DFT results

According to PBE saddles and defect formation energies, linear in coverage, Sn-doped Ag (0.14% Sn, grain size d = 25 nm, Σ5(310) GBs) has an Ag grain-boundary diffusion activation energy at the post-anneal solute coverage of 0.358 eV.
According to our DFT code (r2SCAN), GaAs with 35% AlAs, doped with 10^17.55 cm⁻³ Be, grown at 600 °C with anion share 0.42 has a log10 of the hole concentration in cm⁻³ of 17.49, an acceptor ionisation energy of 0.0334 eV and a thermodynamic supersaturation of -0.728 eV.
According to r²SCAN, Ga2AlI5 (space group P21/c) has a density of 3.81 g/cm^3, an energy relative to competing phases of 61 meV atom⁻¹ and a cohesion energy of 2.47 eV atom⁻¹.
At the optB86b-vdW level, SnSe2 (space group P-3c1) shows an energy barrier for interlayer sliding of 0.55 meV/Å² and a sliding barrier ΔE_slide (larger value if there are two inequivalent gaps) of 0.55 meV/Å².
According to HSE06 defect energies in mass action, 10^17.7 cm⁻³ Al-doped 4H-SiC from growth at 1800 °C and anion share 1 has a log10 of the hole concentration in cm⁻³ of 16.84, a log10 of the compensating charge density in e/cm³ of 12.26, a log10 concentration at the solubility limit (at./cm³) of 19.80 and a thermodynamic supersaturation of -1.51 eV.
According to r²SCAN, the Ta3Be2(110) surface (space group P4/mbm) has a surface energy γ of 2.97 J/m².
According to r²SCAN, AlMo6S8 (space group P1) has a ΔH_f of -0.84 eV atom⁻¹.
At the r²SCAN level, the neutral point defect V_{O} in Ge2SiO6 (space group C2) (O-rich conditions) shows a defect formation enthalpy ΔH_f of 3.35 eV.
Measurements on BaPtGe (P213) find a volume of 25.59 Å³/atom (diffraction). At the PBE level, BaPtGe (space group P2_13) shows an atomic volume of 26.6 Å³ per atom.
At the VASP (PBEsol with hybrid band edges) level, Ge:Ga ([Ga] = 10^19.92 cm⁻³) grown at 700 °C shows a log10 of the hole concentration in cm⁻³ of 19.92, a log10 of the compensating charge density in e/cm³ of 12.08, a log10 concentration at the solubility limit (at./cm³) of 20.49 and a thermodynamic supersaturation of -0.336 eV.
According to r²SCAN, the Hf2S(10-11) surface (space group P6_3/mmc) has a surface energy γ of 1.91 J/m².
At the RPBE level, the HoOsSi(101) surface (space group Pnma) shows a non-dissociative N2 adsorption energy with the RPBE functional of -0.91 eV.
According to VASP (HSE06 single points, Freysoldt), lone Sn in polar HfO2 at Δμ(O) = −2 eV (remark: Fermi level 2 eV below the conduction edge) has a formation energy E_f of 0.511 eV.
According to PBEsol, Ba2CeO4 (space group Pbam) has a ΔH_f of -3.06 eV atom⁻¹.
According to vdW-DF-cx, LaHCl (space group R-3m) has a single-layer E_vac − E_VBM (E_vac − E_F for a metal) of 3.65 eV, a vacuum level offset ΔE_vac between the two sides of an isolated layer of 0.00 eV, a calculated ΔE_g (free-standing 1L − bulk) of 0.00 eV, a net sheet magnetisation of a free-standing layer of 0 μB per nm² and an exfoliation energy of 13.7 meV/Å².
At the r2SCAN+D4 level, ZnGa2Br4 (space group Fddd) shows a density of 3.67 g/cm^3 and an energy relative to competing phases of 116 meV atom⁻¹.
At the r²SCAN level, Mg2Rh2Al (space group P4/mmm) shows a calculated VBM–CBM gap of 0.00 eV.
At the r2SCAN+rVV10 level, the CsBaInTe3(010) surface (space group Cmcm) shows a surface energy γ of 0.20 J/m².
At the r²SCAN level, the Ba2CaPd2(100) surface (space group P4/mbm) shows a surface energy γ of 0.49 J/m².
According to r²SCAN, K2NiP (space group Cmcm) has a magnetic moment of 0.25 μB/atom.
At the HSE (33% exact exchange) defect energies in mass action level, GaP, doped with 10^15.6 cm⁻³ Mg, grown at 800 °C with anion share 0.5 and 10^−1 bar of hydrogen, annealed at 475 °C (remark: an upper limit) shows a log10 of the compensating charge density in e/cm³ of 12.
At the HSE06+D3 level, LiCl (space group Fm-3m) shows a magnetic moment of 0.00 μB/atom.
At the r2SCAN+rVV10 level, the La5Sb3Br(10-10) surface (space group P6_3/mcm) shows a surface energy γ of 0.94 J/m².
According to r²SCAN, Sc2RhGa (space group P4/mmm) has a magnetic moment of 0.00 μB/atom.
At the r2SCANh level, AgPaTe3 (space group Cmcm) shows an atomic volume of 29.8 Å³ per atom.
According to r²SCAN, Si: the Si(001) surface with 2 B, 1 P and 2 H added, and 2 Si removed, structure 25dca5 has an energy relative to the initial configuration of -0.39 eV.
At the r²SCAN level, K2MoO4 (space group C2/m) shows a calculated VBM–CBM gap of 4.78 eV.
At the r2SCAN+rVV10 level, Mg2P2Se6 (space group R-3) shows a density of 4.06 g/cm^3 and a cohesion energy of 3.42 eV atom⁻¹.
According to r²SCAN, Pr2ScPt2 (space group C2/m) (remark: 4f moments left out) has a magnetic moment of 0.07 μB/atom.
According to r2SCAN+rVV10, Ca3NCl3 (space group Pm-3m) has a magnetic moment of 0.00 μB/atom.
According to HSE06, SmSI (space group R-3m) (remark: 4f levels left out) has a calculated minimum direct energy gap of 3.56 eV.
At the VASP (PBEsol) level, ZnO, doped with 10^15 cm⁻³ Li, grown at 800 °C with anion share 1 and 10^−0.3 bar of hydrogen, annealed at 430 °C (remark: hydrogen from H2 or its compound with the anion, whichever gives it the lower chemical potential) shows a 300 K Fermi level of 0.293 eV, an acceptor ionisation energy of 0.234 eV, a log10 concentration at the solubility limit (at./cm³) of 20.86 and a thermodynamic supersaturation of -1.69 eV.